Calculated properties

Compound; Symmetry; Theory; Remark; Result; expt.
Y4Sc3Mg; P-6m2; PBEsol; -; "shear modulus of elasticity 17 GPa; E-modulus 46 GPa"; -
lanthanum platinum borocarbide; I4/mmm; r²SCAN; -; room-temperature resistivity 32.3 uOhm cm; -
FeCo3; P4/mmm; r²SCAN; -; total magnetic moment per atom 2.14 μ_B/atom; -
W3B4; Cmmm; PBEsol; -; "shear modulus of elasticity 208 GPa; E-modulus 512 GPa"; -
BeGa2GeN4; I-4; HSE06; -; computed Eg^dir 3.95 eV; -
Rb5ErBr8; C2/m; r²SCAN+rVV10; 4f moments left out; total magnetic moment per atom 0.00 μ_B/atom; -
ordered Sc0.125Al0.875N; Cm; r²SCAN; -; "shear modulus of elasticity 109 GPa; E-modulus 276 GPa"; -
LiZnGe; P-6m2; r²SCAN; -; "mass per unit volume 4.99 g cm⁻³; formation energy ΔEcp relative to the most competing phases -8 meV/atom; density of states at the Fermi level 0.17 per eV per atom"; -
Ni2Ir2Pt; C2/m; r²SCAN; -; "maximum local magnetic moment 0.58 μB; net magnetization 0.00 T; abs(P(EF)) 0.00 %; energy of the lowest non-ferromagnetic order relative to the ferromagnetic state -6 meV per magnetic atom"; -
ZrBe2C2; P-3m1; r²SCAN; -; "shear modulus of elasticity 201 GPa; E-modulus 460 GPa"; -
(311)-oriented CdSc2O4 surface; Fd-3m; r²SCAN; -; surface energy σ 1.48 J/m^2; -
alpha-bismuth tantalate; -; r²SCANh; -; "computed Eg^dir 4.40 eV; computed Eg (with SOC) 4.10 eV; mass per unit volume 9.12 g cm⁻³; formation energy ΔEcp relative to the most competing phases -37 meV/atom"; "BiTaO4 (phase not stated): density 9.149 g/cm³ (from XRD lattice parameters); BiTaO4 (P-1): band gap 3.06 eV (powder, UV-vis diffuse reflectance)"